Formula	Space group	expt.	Functional	Result
Ga2Na2GeS6	Fdd2	band gap 3.29 eV (orthorhombic)	HSE06	calculated E_gap 3.86 eV
Bi2Hg3S2Cl8	C2/m	a = 12.938, b = 7.383, c = 9.261 Å (on the paper's own axes)	SCAN	a-axis lattice constant 13.064 Å; cell parameter along the b axis 7.437 Å; unit cell dimension c 9.361 Å; β 117.06 deg